Simulation summary

1. AuBr (space group P42/ncm), +1.6% biaxial strain in the (001) plane: GW (G₀W₀@PBE) calculated VBM–CBM gap 2.67 eV
2. BiGe$_{2}$Sb$_{3}$Te$_{8}$ (space group No. 8): DFT (LDA) V/N 29.2 Å³/atom
3. PtNiSi (space group P63/mmc), at 7.5 GPa: DFT-PBE V/N 12.5 Å³/atom
4. ordered Mg$_{0.4}$Zn$_{0.6}$O (space group No. 160): mBJ calculated VBM–CBM gap 3.10 eV; vs lab value: Mg0.4Zn0.6O (alloy, wurtzite, P63mc): optical gap = 4.35 eV (film, 298 K, approximate, excitonic absorption edge, barrier layers, optical transmittance)
5. InNaO (space group No. 123), ε$_{biax}$ = +0.75% in the (110) plane: WC calculated VBM–CBM gap 0.00 eV
6. Ti2W3CN4 (space group P3m1), -0.5% biaxial strain in the (0001) plane: DFT-PBEsol V/N 9.8 Å³/atom
7. HfS$_{2}$Se$_{2}$V, 2D form: PW91 electronic density of states near the Fermi level (within about 0.2 eV) 0.436 states/eV per atom, spin polarization near E$_{F}$ 83.64 %, maximum local spin moment 1.129 μ_B
8. FeNbS$_{2}$Te$_{2}$ (space group No. 187): SCAN electronic density of states near the Fermi level (within about 0.2 eV) 0.623 states/eV per atom, spin polarization near E$_{F}$ -14.13 %, maximum local spin moment 2.438 μ_B
9. SiNbAlC (space group P-3m1): DFT (LDA) electronic density of states near the Fermi level (within about 0.2 eV) 0.428 states/eV per atom
10. Al$_{2}$N$_{3}$Sc (space group No. 71): DFT-HSE06 calculated E$_{g}$^dir 3.561 eV
11. Pb2HfTiO6 (space group Fm-3m), -1.5% biaxial strain in the (001) plane: PET-MAD-S 1.6+D3(BJ) (machine-learned potential) V/N 12.7 Å³/atom
12. Heusler FeCo2In (space group Fm-3m), +2% uniaxial strain along [111]: DFT-PBEsol V/N 12.8 Å³/atom; vs lab value: unstrained FeCo2In (Fm-3m): volume = 11.67 Å³/atom (diffraction)
13. N$_{2}$PbZn$_{2}$ (space group No. 10): PET-OMat-S (machine-learned potential) lowest Γ-point phonon frequency excluding acoustic modes (imaginary reported as negative) -237.6 cm⁻¹
14. C$_{2}$Co$_{6}$MgTi (space group No. 123): DFT-PBE (remark: doubtful) electronic density of states near the Fermi level (within about 0.2 eV) 0.451 states/eV per atom
15. KCo2Se2 (space group I4/mmm), at 1.5 GPa: DFT-r2SCAN electronic density of states near the Fermi level (within about 0.2 eV) 0.460 states/eV per atom, spin polarization near E$_{F}$ 5.04 %, maximum local spin moment 1.920 μ_B; vs lab value: KCo2Se2 (I4/mmm) at ambient pressure: ordered moment = 0.72 μB (single crystal, for Co, SQUID-VSM magnetisation)
16. C$_{4}$TiVZr$_{2}$ (space group No. 47), [100] axis strained uniaxially by +3%: DFT-PBE a-axis length 3.289 Å, lattice constant b 4.458 Å, c-axis lattice parameter 6.345 Å, crystallographic density D$_{x}$ 5.878 g/cm³, mean NN distance 2.229 Å, shortest center-to-vertex distance in the C coordination polyhedron 2.229 Å